DFT results

Within SCAN, diamond cubic Si (space group Fd-3m) is found to have a longitudinal wave velocity v<sub>l</sub> of 9.13 km/s, a transverse sound velocity of 5.51 km/s and a θ<sub>Debye</sub> of 665 K. Experiment gives Si (Fd-3m) a longitudinal speed of sound of 9 km/s (293 K), a transverse speed of sound of 5.84 km/s (approximate, anisotropic) and a Debye temperature of 640 K.

Within r²SCAN, rock-salt lithium chloride (space group Fm-3m) is found to have a longitudinal wave velocity v<sub>l</sub> of 5.63 km/s, a transverse sound velocity of 3.37 km/s and a θ<sub>Debye</sub> of 433 K. When it is measured, the longitudinal speed of sound is 5.26 km/s (298 K), the transverse speed of sound is 3.108 km/s (rock salt, 300 K, Hill average of measured single-crystal constants, ultrasonic pulse) and the Debye temperature is 422 K (calorimetric, low-temperature limit).

Within r2SCAN+D4, beta-GaS (space group P63/mmc) is found to have a longitudinal wave velocity v<sub>l</sub> of 4.08 km/s, a transverse sound velocity of 2.39 km/s and a θ<sub>Debye</sub> of 254 K. Experiment gives GaS (P63/mmc) a Debye temperature of 215 K (hexagonal).

Within revPBE, A15 V3Ir (space group Pm-3n) is found to have a longitudinal wave velocity v<sub>l</sub> of 6.15 km/s, a transverse sound velocity of 3.42 km/s and a θ<sub>Debye</sub> of 471 K. Experimentally, it has a Debye temperature of 460 K (calorimetric, specific heat).